First-principles data

DFT-PBEsol gives O₃TlY [R32, rhombohedral] a volume of 14.5 Å³ per atom.

PBE+D3(BJ) gives AlB₅N₆ [Amm2, orthorhombic] a volume of 9.9 Å³ per atom.

When AlAs (F-43m) is measured, the volume is 22.67 Å³/atom (diffraction). PET-OMAD-S (machine-learned potential) predicts that zinc-blende aluminum arsenide [F4̄3m, cubic] has a volume of 22.9 Å³ per atom.

SevenNet-0 (machine-learned potential) gives Ge₈Si₃Sn₃ [Cm, monoclinic] (+2.25% strain applied along the [001] axis) a volume of 25.4 Å³ per atom.

PET-OMat-S (machine-learned potential) predicts that CdF₃HMg [Cmcm, orthorhombic] ((001) in-plane biaxial strain of +1.5%) has a volume of 13.3 Å³ per atom.

DFT-PBE gives Cs2PbGeI6 [P4/mmm] (at 1.5 GPa) a volume of 44.7 Å³ per atom.

PET-OMat-S (machine-learned potential) gives ordered Si₀.₅Sn₀.₅ [P3̄m1, trigonal] a volume of 27.6 Å³ per atom.

DFT-PBE predicts that Br₃Cl₃K₂Ru [R3m, rhombohedral] ((0001) in-plane biaxial strain of +1%) has a volume of 30.3 Å³ per atom.

DFT-PBE predicts that PTaO4 [Cmmm] has a volume of 11.4 Å³ per atom.

PBE+D4 predicts that NaLiC2 [Imm2] (+3% biaxial strain in the (010) plane) has a volume of 16.0 Å³ per atom.

PET-OMat-S+D3(BJ) (machine-learned potential) gives CdI2-type hafnium disulfide ((0001) in-plane biaxial strain of -3.6%) a volume of 20.3 Å³ per atom.

Measurements on unstrained WO3 (P4/nmm) find a volume of 13.83 Å³/atom (diffraction). DFT-PBE gives tungsten trioxide [P4/nmm, tetragonal] ((110) in-plane biaxial strain of -4.5%) a volume of 13.2 Å³ per atom.